First-principles data

According to CHGNet 0.3.0 (machine-learned potential), niobia (Pmmn) (+2% uniaxial strain along [001]) has a strain energy of 1.494 meV/atom and a stress along the uniaxial loading direction (positive for tension) of 1.840 GPa.
At the r2SCAN meta-GGA level, a two-dimensional crystal of Sn3SSe5 (+2% biaxial strain in its plane) (remark: doubtful) shows an effective mass of electrons of 0.35 mₑ.
At the DFT-LDA level, 2H-carborundum (+1.5% biaxial strain in the (0001) plane, other dimensions held) (remark: without LO-TO splitting) shows a highest phonon wavenumber at q = 0 (without LO–TO splitting) of 834 cm⁻¹. As measured, unstrained SiC (3-layer polytype, F-43m) has a highest zone-centre phonon of 795 cm⁻¹ (Raman).
According to SevenNet-0 (machine-learned potential), NiCoAl2 (P4/mmm) has a ΔEf of -0.65 eV atom⁻¹.
At the revPBE level, a sheet of PbMnCl2I2 (+2.4% biaxial strain in its plane) shows an EA of 3.77 eV.
According to DFT-LDA, RuPdIrSi6 (P3m1) has a density of states within about 0.2 eV of the Fermi energy of 0.354 states/eV per atom.
At the HSE06@PBE level, monoclinic ZrO2 (P21/c) (+3% biaxial strain in the (001) plane, other dimensions held) shows a calculated min. direct gap of 5.569 eV. In the lab, unstrained ZrO2 (monoclinic, P21/c) shows a smallest direct gap of 5.3 eV (electron energy loss spectroscopy).
At the DFT (PBE) level, Re2MoO9 (P4/mmm) shows a volume of 13.6 Å³ per atom.